Simulation summary

Crystal & Symmetry & Case & experiment & Functional & Remark & Result \\
\hline
intermetallic NiPtAg2Cu4 & P4/mmm & (001)-plane biaxial strain: +1.2% & - & PET-OMAD-S (machine-learned potential) & - & atomic volume 13.1 Å³ per atom \\
copper tin oxide CuSnO2 & P4mm & - & - & r²SCAN+rVV10 & - & lowest Γ-point phonon frequency excluding acoustic modes (imaginary reported as negative) 160.2 1/cm \\
cadmium mercury sulfide Cd3HgS4 & P3m1 & -2% [11-20] uniaxial strain & - & Stillinger-Weber (force field) & - & strain energy Es 3.051 meV atom⁻¹; uniaxial normal stress (compression negative) -1.972 GPa \\
BN & - & 2D form, isotropic in-plane strain of -0.75% & - & Tersoff (force field) & - & strain energy Es 3.518 meV atom⁻¹; average in-plane stress (tensile positive) -2.832 N/m \\
SrHCl & P63/mmc & - & - & PBE & - & calculated lowest direct bandgap 4.157 eV \\
hafnium niobium nickel silicide Hf2NbNiSi4 & Pm & - & - & PBEsol & - & density of states N(E) averaged over approximately EF ± 0.2 eV 0.441 states/eV per atom \\
Pb3S2Se & P-3m1 & - & - & MACE-MPA-0 (machine-learned potential) & - & C44 34.29 GPa; Hill-averaged Poisson ratio 0.287; longitudinal acoustic velocity (polycrystalline average) 3.243 km/s; speed of sound (shear waves, polycrystal) 1.771 km/s; Debye characteristic temperature from elastic data 193.1 K \\
potassium palladium chloride K2PdCl4 & P4/mmm & - & highest zone-centre phonon = 332 cm⁻¹ (powder, far-infrared spectrum) & PBEsol & without LO-TO splitting & top zone-centre optical mode 336 1/cm \\
InAl2P3 & P3m1 & on the lattice of InAl2As3 & - & PBE0@PBE & - & calculated lowest direct bandgap 2.819 eV \\
intermetallic NbWMo6 & Pmmm & - & - & PBE & - & a 3.178 Å; b 6.363 Å; unit-cell parameter c 6.364 Å; mass density 11.00 g cm⁻³; ⟨dNN⟩ 2.746 Å; shortest W–neighbor distance in the first coordination shell 2.757 Å \\
intermetallic Fe3Ni & Pm-3m & with the lattice vectors of Fe3Pt & - & RPBE & - & magnetization M 2.22 Bohr magnetons per atom \\
tungsten molybdenum nitride WMo2N3 & P-6m2 & (11-20)-plane biaxial strain: -2% & - & LDA & - & density of states N(E) averaged over approximately EF ± 0.4 eV 0.449 states/eV per atom \\